Calculated properties

compound & symmetry & case & theory & remark & electron effective mass [m0] & measured \\
\hline
cubic SrTiO$_{3}$ & #221 & at 6 gigapascals & DFT (LDA) & - & 0.52 & SrTiO3 (Pm-3m): electron mass 1.5 mₑ (a cyclotron mass, at a low temperature, by quantum oscillations, on electron-doped single crystals) \\
S3 Se1 W2 & #156 & - & DFT-PBE & - & 0.46 & - \\
Al2 Ga1 N6 Sc3 & #25 & - & DFT (r2SCAN) & - & 0.39 & - \\
In8 S6 Se1 Te1 & #8 & (010) biaxial strain, ε = -1.5% & DFT-PBE & doubtful: the result may have an error that comes from the set-up or the analysis & 0.35 & - \\